DFT results

Compound	Space group	experimental value	Functional	Remark	Result
W$_{3}$Ta$_{2}$	P4/mmm, #123	Ta0.40W0.60 (alloy, A2 (bcc), Im-3m): Debye temperature = 317 K (calorimetric, low-temperature limit)	r²SCAN	metallic, and in good metals electrons carry most of the heat	ratio of bulk modulus to shear modulus 2.72; longitudinal sound velocity 4.70 km/s; S-wave velocity V$_{S}$ 2.33 km/s; Debye-averaged speed of sound 2.62 km/s; Debye temperature 306 K; minimum lattice thermal conductivity 0.80 W m⁻¹ K⁻¹
KTe$_{2}$F$_{9}$	P-1, #2	-	r2SCAN+rVV10	-	effective mass of electrons 9.30 m_0
ZnCu$_{3}$Y$_{2}$	Fmmm, #69	-	r²SCAN	-	Fermi-level DOS projected onto Y 4d orbitals (per eV per Y atom) 1.08; Fermi-level DOS projected onto Cu 3d orbitals (per eV per Cu atom) 0.087; Fermi-level DOS projected onto Zn 3d orbitals (per eV per Zn atom) 0.011
Tl3Mn2GeCl9	P-3m1	-	r2SCAN+U+rVV10	-	Mn-site μ$_{spin}$ magnitude (incl. SOC) 4.42 μB
CaHfP$_{2}$O$_{8}$	C2/m, #12	-	r²SCAN	-	mean Ca Bader volume 12.7 Å³; mean Hf Bader volume 9.9 Å³; mean P Bader volume 2.8 Å³; mean O Bader volume 15.9 Å³
ThFeF$_{6}$	I4/mmm, #139	-	r2SCAN+U	-	m*$_{DOS}$ (electrons) 1.2 m_0; N$_{c}$ at room temperature 3.3e+19 cm⁻³; gap to the next-higher conduction band in the same spin channel 0.01 eV; ΔE from CBM to opposite-spin CBM 0.12 eV; hole effective mass m$_{h}$* 25 m_0; hole DOS effective mass 15 m_0
Ni2Si3	P63/mmc	-	r²SCAN	metallic, and in good metals electrons carry most of the heat	electronic thermal conductivity κ$_{e}$ at room temperature estimated using the Wiedemann-Franz law 74 W m⁻¹ K⁻¹; ratio of bulk modulus to shear modulus 2.43; longitudinal sound velocity 7.15 km/s; S-wave velocity V$_{S}$ 3.69 km/s; Debye-averaged speed of sound 4.13 km/s; Debye temperature 525 K; minimum lattice thermal conductivity 1.5 W m⁻¹ K⁻¹
C$_{15}$H$_{10}$BrClO$_{3}$	P-1, #2	-	r2SCAN+rVV10	-	electron effective mass along an axis tilted 28 degrees from [1−10] 6.7 m_0; electron effective mass along an axis tilted 19 degrees from [11−1] 9.7 m_0; electron effective mass along an axis tilted 22 degrees from [111] 12 m_0
WPt4Cu	C2/m	-	r²SCAN	-	Fermi-level DOS projected onto W 5d orbitals (per eV per W atom) 0.82; Fermi-level DOS projected onto Pt 5d orbitals (per eV per Pt atom) 0.41; Fermi-level DOS projected onto Cu 3d orbitals (per eV per Cu atom) 0.18
Zn$_{6}$ZrY$_{2}$	P6/mmm, #191	-	r²SCAN	-	ε′(633 nm) -5.6; imaginary part of the dielectric function at 633 nm 14
Ca2RuSn3	P63/mmc	-	r²SCAN	-	Ru–Sn nearest-neighbor distance 2.81 Å; Ca–Sn nearest-neighbor distance 3.21 Å
MgRu2Sn	P4/mmm	-	r²SCAN	-	ruthenium site moment 0.20 μB
Li4RaP2	R-3m	-	r²SCAN	-	in-plane electron effective mass m*$_{ab}$ 0.46 m_0; electron effective mass along [001] 0.37 m_0
Ti$_{3}$PtSe$_{6}$	R-3, #148	-	r²SCAN	-	total magnetic moment per atom 0.00 μB per atom
BaCu$_{2}$(PO$_{4}$)$_{2}$·H$_{2}$O	P2$_{1}$2$_{1}$2$_{1}$, #19	volume = 11.44 Å³/atom (293 K, diffraction)	r2SCAN+U	-	V/N 11.5 Å^3/atom
Ba4Mg2RhCu	P-6m2	-	r2SCAN+rVV10	-	mean Ba Bader volume 49.5 Å³; mean Mg Bader volume 17.3 Å³; mean Rh Bader volume 46.3 Å³; mean Cu Bader volume 41.1 Å³
AgCuCa$_{4}$	C2/c, #15	-	r²SCAN	-	Fermi-level DOS projected onto Ca 3d orbitals (per eV per Ca atom) 0.57; Fermi-level DOS projected onto Cu 3d orbitals (per eV per Cu atom) 0.042; Fermi-level DOS projected onto Ag 4d orbitals (per eV per Ag atom) 0.026
InZnNbMg	Pmmm, #47	-	r²SCAN	-	V$_{zz}$(In) 15.2 ×10²¹ V/m²; asymmetry parameter η of the In EFG tensor 0.41; abs(C$_{Q}$) for In 284 MHz; In NQR frequency ν$_{NQR}$ (highest line) 46.8 MHz
PtBa$_{6}$As$_{2}$	C2/m, #12	-	r2SCAN+rVV10	-	mean Ba Bader volume 50.6 Å³; mean Pt Bader volume 48.0 Å³; mean As Bader volume 48.2 Å³
LaNi2GaAs	P4/nmm	-	r²SCAN	-	ε′(633 nm) -0.02; imaginary part of the dielectric function at 633 nm 12
Cu$_{2}$Hf$_{2}$GeSiAs$_{2}$	P-4m2, #115	-	r²SCAN	-	formation energy from the elements -0.57 eV atom⁻¹
Sn$_{8}$RhLa$_{4}$	Pmm2, #25	-	r²SCAN	-	DOS at the Fermi level (SOC included) 0.50 per eV per atom
ZnC	P-3m1, #164	-	r2SCAN+rVV10	-	calculated band gap 0.00 eV
GaNiFe$_{6}$N$_{2}$	Fm-3m, #225	-	r²SCAN	-	mean atoms-in-molecules (AIM) charge on Fe 0.57 e; mean atoms-in-molecules (AIM) charge on Ni -0.28 e; mean atoms-in-molecules (AIM) charge on Ga -0.10 e; mean atoms-in-molecules (AIM) charge on N -1.54 e
Rh$_{2}$Sc$_{3}$Si$_{4}$	C2/m, #12	-	r²SCAN	-	free-carrier plasma energy without interband screening 2.95 eV; smallest principal value of unscreened ħω_p 1.89 eV; lowest bulk plasmon energy 17.96 eV; solar absorptance of an opaque sample 46 %; visible transmittance T$_{vis}$ at a film thickness of 10 nm 25 %; hyperbolic spectral bandwidth Δ(ħω) 0.00 eV
AlCoF6	P-1	-	r2SCAN+U shifted to the HSE06 gap	-	static index of refraction (electronic only) 1.53; high-frequency dielectric constant 2.35; index of refraction n for 589 nm light 1.56; long-wavelength Δn 0.034; birefringence at 589 nm 0.039; Abbe number 26
HgSbF6	P42/mcm	-	r²SCAN	-	splitting between the top valence band and the next same-spin band 0.00 eV
Pt$_{3}$Rh$_{2}$Ru$_{4}$	C2/m, #12	-	r²SCAN	-	plasma frequency 5.52 eV; root-mean-square Fermi velocity 4.12 ×10⁵ m/s; λ × ρ$_{0}$ 7.30 ×10⁻¹⁶ Ω m²; ħω_p,min 5.27 eV; max. plasma freq. 5.77 eV; ρ$_{0λ}$ along the best axis 6.69 ×10⁻¹⁶ Ω m²
SnSb$_{2}$F$_{8}$	C2/m, #12	-	r2SCAN+rVV10	-	formation energy from the elements -2.38 eV atom⁻¹
Pu$_{3}$DyNa$_{4}$S$_{8}$	R-3m, #166	-	r²SCAN	-	formation energy from the elements -2.00 eV atom⁻¹
Co$_{2}$FeSc	R-3m, #166	-	r²SCAN	-	G-modulus 55.9 GPa; modulus of elasticity 149 GPa; lateral contraction ratio ν 0.33; crystallographic density D$_{x}$ 6.68 g/cm3; bulk modulus under hydrostatic loading 146 GPa; elastic anisotropy (universal index) 0.67
Fe5Rh	P4/mmm	-	r²SCAN	-	ε′(633 nm) 1.8; imaginary part of the dielectric function at 633 nm 23